Simulation summary

When a (10-14) slab of CsDyS2 in R-3m is calculated with HSE06, as a correction to r²SCAN+rVV10 (remark: 4f levels left out), the IP_HSE06 is 4.98 eV and the HSE06 electron affinity of the most stable surface is 1.99 eV.

When In2HfI6 in R-3 (gap: HSE06) is calculated with the Bethe-Salpeter equation (on r²SCAN's bands), the BSE binding energy of the lowest singlet exciton is 0.438 eV, the E(first bright exciton) − E(S1) is 0.000 meV, the energy difference ΔE between the first non-dark singlet state and the lowest singlet state is 0.000 meV, the total oscillator strength of the first bright excitonic transition is 1.76 per nm³, the oscillator strength of the first bright exciton along its strongest polarization direction is 2.6 per nm³ and the ΔEST is 82.0 meV.

Experimentally, WB (I41/amd) has a volume of 10.27 Å³/atom (diffraction). When α-WB in I41/amd is calculated with r²SCAN, the volume per atom is 10.3 Å³/atom.

We ran r²SCANh on PbZn4Ti5O16 in Cm and found that its calculated minimum vertical gap between the valence and conduction bands is 3.05 eV, its calculated SOC-corrected band gap is 3.03 eV, its density is 5.50 g/cm³ and its energy relative to the most stable decomposition products is 83 meV atom⁻¹.

We ran r²SCAN on ordered CdTe0.875Se0.125 in F-43m and found that its high-frequency dielectric constant ε∞ (r2SCAN) is 7.42.

We ran HSEsol on NaCu11Nb4Te16 in I-42m and found that its E_form is -0.40 eV per atom.

When a (110) slab of NiV2O6 in C2/c is calculated with r²SCAN+U+rVV10, the surface energy σ is 0.55 J/m².

We ran r²SCAN+rVV10 on CuHg3Se4 in I-42m and found that its net magnetization is 0.00 μB per atom.

We ran the study of doping limits (r²SCAN, against HSE06's band edges) on LiSrSb in Pnma and found that its n-type doping limit below the conduction band minimum is -0.38 eV and its VBM-referenced Fermi energy at the hole-doping limit is -0.93 eV.

We ran r²SCAN on a (111) slab of eta-carbide-type W3Fe3N and found that its surface energy σ is 2.54 J/m².

When AgZnGaSe3 in I-42d is calculated with HSE06, the volume per atom is 24.4 Å³/atom.

We ran r²SCAN+rVV10 on beta-NiZn in Pm-3m (remark: the magnetic order is undecided) and found that its net magnetization is 0.10 μB per atom.

We ran r²SCAN on Gd11Ni4In9 in Cmmm and found that its G-modulus is 34 GPa and its modulus of elasticity in tension is 88 GPa.

When a neutral missing Te atom (v_Te) in Cd3In2Te6 in C2 is calculated with r²SCAN+rVV10, the total magnetic moment change ΔM upon vacancy formation is 0.00 μ_B.

We ran r²SCAN on a (001) slab of Y5Te7 in C2/m (remark: on the first side of (001), next to Y) and found that its r²SCAN barrier height ΔE‡ for dissociating adsorbed CH4 is 1.85 eV, its energy barrier for dissociating gaseous CH4 on the surface (r²SCAN) is 1.593 eV and its transition-state energy ETS for dissociative adsorption of CH4 (r²SCAN) is 1.59 eV.

When Zr8O2N3 in C2/m is calculated with r²SCAN, the E_form is -1.74 eV per atom.